Compound  Space group  Case  Method  Remark  Result  measured
GaAl3N4  P-4m2  -3.6% biaxial strain in the (001) plane  PET-OMAD-S+D3(BJ) (machine-learned potential)  -  energy relative to the unstrained cell 25.02 meV/atom; mean in-plane stress, positive in tension -11.03 GPa  -
orthorhombic Mg₂HgZnTe₂S₂  No. 42  -  r2SCAN  -  energy of formation -0.88 eV/atom  -
chalcopyrite ZnGeP2  I-42d  -0.5% biaxial strain in the (001) plane  r2SCAN  -  lattice constant a 5.420 Å; lattice constant c 10.78 Å; density 4.196 g/cm³; mean distance to the nearest neighbour 2.336 Å; shortest distance from Zn to its first shell of neighbours 2.354 Å; longest distance from Zn to its first shell of neighbours 2.354 Å  unstrained ZnGeP2 (chalcopyrite, I-42d): a = 5.465, c = 10.771 Å (298 K), density = 4.17 g/cm³
monoclinic K₆Cu₂IBr₃  No. 5  -  rev-vdW-DF2  doubtful  hole mass (harmonic mean over directions) 4.753 m_e  -
MnGaGe  P4/nmm  -1.2% biaxial strain in the (100) plane  HISS  doubtful  energy relative to the unstrained cell 2.926 meV/atom; mean in-plane stress, positive in tension -2.222 GPa  -
Zr2Ge  P4/nmm  -  HSE12s  -  volume 20.1 Å³/atom  -
CaPdZn6  P4/mmm  -  r2SCAN  without LO-TO splitting  top optical phonon 214 cm-1  -
monoclinic BiRhCl₆  No. 5  -  HSE06+D3(BJ)  -  mean electron mass 1.45 m_e  -
TiPtZn  P4/nmm  -  HSE06  without LO-TO splitting  top optical phonon 286 cm-1  -
NaRhTe2  R-3m  -  HISS  -  calculated band gap 0.84 eV  -
ScTaO4  Cmc21  -  r2SCAN  -  energy of formation -3.34 eV/atom  -
GaS  P63/mmc  started as NiAs type  RPA@r2SCAN  -  energy of formation -0.45 eV/atom  GaS (hexagonal, P63/mmc): formation enthalpy = -209.2 kJ/mol (298 K)
MgSc2HfN4  P2/m  +3% uniaxial strain along [100]  r2SCAN  -  lowest optical phonon at the zone centre (negative if imaginary) 104.9 cm⁻¹  -
orthorhombic NbTaV  No. 74  -  HSE06  -  energy of formation 0.03 eV/atom  -
orthorhombic BaSrCdSb₂  No. 36  -  MACE-MPA-0 (machine-learned potential)  -  lowest optical phonon at the zone centre (negative if imaginary) 45.36 cm⁻¹  -
rhombohedral NaGaSe₂  No. 166  -  r2SCAN  -  density 4.838 g/cm³; mean distance to the nearest neighbour 2.708 Å; lattice constant a 3.792 Å; mean distance from the Na site to its 6 nearest neighbours 2.978 Å  -
orthorhombic SnSi₃O₈  No. 71  -  PBEsol  -  energy of formation -2.40 eV/atom  -
Cs2TeBr4I2  I4/mmm  -  PBEsol  -  calculated band gap 1.41 eV  Cs2TeBr4I2 (alloy, Fm-3m): optical gap = 1.73 eV (300 K, UV-visible absorption onset)
L10 MnPd  -  uniaxial strain ∥ [001]: +2%  rSCAN  -  density of states within about 0.4 eV of the Fermi level 0.343 states/eV per atom; largest spin moment on one atom 4.117 μB  unstrained MnPd (CuAuI type, P4/mmm): ordered moment = 4.4 μB (for Mn, 298 K, neutron diffraction)
rhombohedral cesium bisulfide  No. 160  -  HISS  -  calculated band gap 4.71 eV  -
trigonal Ti₂PtS₄Se₂  No. 156  -  r2SCAN+D3(BJ)  -  energy of formation -1.15 eV/atom  -
rhombohedral Rb₃K₃TeS₂Se₃  No. 146  -  PET-OMat-S (machine-learned potential)  -  lowest optical phonon at the zone centre (negative if imaginary) 35.00 cm⁻¹  -
tetragonal ZrTiCuIn  No. 99  -  PBEsol  -  calculated band gap 0.00 eV  -
Pb2Ge2STe3  R3m  +3.6% biaxial strain in the (0001) plane, other dimensions held  PBEsol  without LO-TO splitting  top optical phonon 181 cm-1  -
trigonal GaAl₃AsSb₃  No. 156  uniaxial strain ∥ [0001]: -1.2%  r2SCAN+SOC  -  energy relative to the unstrained cell 1.482 meV/atom; uniaxial stress, positive in tension -1.426 GPa  -
anti-Ruddlesden–Popper Ca₄As₂O  -  -  r2SCAN  -  volume 22.6 Å³/atom  -
MgLaY  I4mm  -  PET-MAD-S 1.6 (machine-learned potential)  -  volume 31.4 Å³/atom  -
YTiF6  Fm-3m  -  r2SCAN  doubtful: the run may have ended in a false, metastable or unconverged electronic or spin state  density of states within about 0.2 eV of the Fermi level 0.930 states/eV per atom  -
monoclinic Au₅Sn  No. 5  -  PBEsol  -  density of states within about 0.2 eV of the Fermi level 0.279 states/eV per atom; Drude plasma energy (mean over directions) 6.443 eV; resistivity times mean free path, ρλ (mean over directions) 11.80 10⁻¹⁶ Ω m²  -
LiRhF4  Cmmm  +2.4% uniaxial strain along [010], other dimensions held  Hartree-Fock+SOC  without LO-TO splitting  top optical phonon 606 cm-1  -
trigonal CdZn₃Se₃Te  No. 156  -  PBEsol  -  mean electron mass 0.07 m_e  -
hexagonal Cd₂Al  No. 189  -  optB88-vdW  -  calculated band gap 0.00 eV  -